First-principles data

Task: estimate the HSE06 result for ordered Cs$_{1.5}$K$_{0.5}$AgP (Pm, #6).
Answer: cell volume per atom 34.2 Å^3/atom

Q: What does SevenNet-l3i5 (machine-learned potential) give for Ga$_{2}$YZn$_{2}$ (I4/mmm, #139) (under an applied pressure of 3 GPa)?
A: The cell volume per atom is 18.0 Å^3/atom.

Q: What does r2SCAN give for Mg2V2O7 (C2/m)?
A: The cell volume per atom is 12.0 Å^3/atom.
As measured, Mg2V2O7 (P-1) has a volume of 12.13 Å³/atom (diffraction).

Q: What does PBE0 give for Mg$_{2}$O$_{4}$Si (Cmc2$_{1}$, #36) (under an applied pressure of 10 GPa)?
A: The cell volume per atom is 8.2 Å^3/atom.
When Mg2O4Si (Pnma) at ambient pressure is measured, the volume is 10.34 Å³/atom (diffraction).

Q: What does rev-vdW-DF2 give for rock-salt HgO (remark: doubtful: two programs disagree under rev-vdW-DF2)?
A: The cell volume per atom is 14.6 Å^3/atom.
Experiment gives HgO (Imm2) a volume of 16.13 Å³/atom (diffraction).

Task: estimate the TPSS result for t-LaO$_{4}$V.
Answer: cell volume per atom 15.5 Å^3/atom
In the lab, LaO4V (P21/c) shows a volume of 13.90 Å³/atom (293 K, diffraction).

Q: What does HSE06+D3(BJ) give for MoSe$_{3}$TaTe (P3m1, #156)?
A: The cell volume per atom is 20.6 Å^3/atom.

Q: What does GFN1-xTB (tight binding) give for ordered Ge$_{0.75}$Si$_{0.25}$ (P$\bar{4}$m2, #115)?
A: The cell volume per atom is 23.7 Å^3/atom.

Q: What does HSE06 give for AuHfPd$_{2}$ (Fmmm, #69)?
A: The cell volume per atom is 16.5 Å^3/atom.

Task: estimate the MACE-MPA-0 (machine-learned potential) result for I$_{5}$Li$_{3}$Tl$_{2}$ (C2/m, #12).
Answer: cell volume per atom 35.8 Å^3/atom

Q: What does PET-OMat-S (machine-learned potential) give for Ag$_{3}$Sc$_{2}$ (I4/mmm, #139) (under an applied pressure of 7.5 GPa)?
A: The cell volume per atom is 18.1 Å^3/atom.

Q: What does LDA give for K2NbF4 (I4/mmm)?
A: The cell volume per atom is 16.0 Å^3/atom.

Q: What does PET-OMat-S (machine-learned potential) give for Ga2AlSb3 (I-4m2) (+3.6% uniaxial strain along [100])?
A: The cell volume per atom is 30.7 Å^3/atom.

Task: estimate the r2SCAN result for GeIn$_{2}$Ni$_{3}$ (P6/mmm, #191).
Answer: cell volume per atom 16.0 Å^3/atom

Task: estimate the PBEsol result for ZrSi3C4 (R3m).
Answer: cell volume per atom 11.7 Å^3/atom

Task: estimate the BEEF-vdW result for AgIn$_{2}$Sn (Cm, #8).
Answer: cell volume per atom 26.0 Å^3/atom